When ordered In0.5Al0.5O [R32, no. 155] is calculated with r2SCAN meta-GGA, the computed least direct gap is 1.71 eV. We ran r2SCAN meta-GGA on Tl6Si2O7 [R-3, no. 148] and found that its mean electron mass is 0.67 m_e. When KAlTe2 [I4/mcm, no. 140] is calculated with r2SCAN+rVV10, the bulk modulus is 24 GPa. When rubidium iodate (RbIO3) [R3m, no. 160] is calculated with r2SCAN meta-GGA, the electronic permittivity is 3.49. When KBa2SbO [P4/mmm] is calculated with PET-OMAD, Reuss's bound at 300 K (on a structure that the potential relaxed and DFT didn't), the Reuss bulk modulus at 300 K by a learned potential is 15 GPa. When CuPt-ordered InSb0.5As0.5 is calculated with mBJ, the computed band gap in mBJ is 0.00 eV. As measured, InSb0.5As0.5 (alloy, zinc blende, F-43m) has a band gap of 0.11 eV (film, 5 K, magneto-infrared transmission). We ran r2SCAN+rVV10 on PdBr2F [Immm, no. 71] and found that its least plasma energy over polarisations is 1.95 eV, its share of sunlight that a flat surface absorbs is 51 %, its plasmonic quality −ε1/ε2 at 1550 nm is 2.18, its reflectance at 1550 nm is 44 % and its contrast of the reflectance between polarisations at 1550 nm is 74 points. We ran HSE06 with spin-orbit coupling on PdPtI8 [Pmmm, no. 47] and found that its band gap by HSE06 with spin-orbit coupling is 0.00 eV, its inversion energy by HSE06 (negative if inverted) is 0.13 eV and its topological band gap by HSE06 is 0.00 eV.